Computed values

DFT-r2SCAN predicts that the (001) surface of ScPd4Au5 [P-1] (12.1 Å film) has an electronic DOS in a window of about ±0.2 eV centered on the Fermi energy of 0.327 states/eV per atom.

DFT (LDA) gives Ag5Au7 [C2/m, #12] an electronic DOS in a window of about ±0.4 eV centered on the Fermi energy of 0.269 states/eV per atom.

As measured, bulk MnGe (P213) has a band gap of 0 eV (a metal, no gap). HISS gives MnGe (10-10) [P6/mmm, #191] (11.6 Å film) a calculated Eg of 0.00 eV.

DFT-HSE06 gives Ru3Cr (11-20) [P-6m2, #187] (6.7 Å film) (remark: doubtful) an electronic DOS in a window of about ±0.2 eV centered on the Fermi energy of 0.713 states/eV per atom.

DFT-HSE06 predicts that a substitutional Pt impurity at the Ir site (Pt_Ir) (site 1 of 3) in InIr4Ca2Ge3 [C222, #21] (1 in 12) has an electronic DOS in a window of about ±0.4 eV centered on the Fermi energy of 0.336 states/eV per atom.

rev-vdW-DF2 predicts that a substitutional Cl impurity at the I site (Cl_I) (site 2 of 2) in β-BiI (1 in 12) has a ΔE_sub of -0.34 eV.

DFT-HSE06 predicts that Zr2S [P-3m1, #164] has an electronic DOS in a window of about ±0.2 eV centered on the Fermi energy of 0.273 states/eV per atom and a mean carrier speed at the Fermi energy of 5.105 10⁵ m/s.

DFT-PBEsol predicts that a thin (010)-oriented layer of K2N2Cl (about 8 Å thick (on the ordered crystal's own axes)) has an electronic DOS in a window of about ±0.2 eV centered on the Fermi energy of 0.629 states/eV per atom.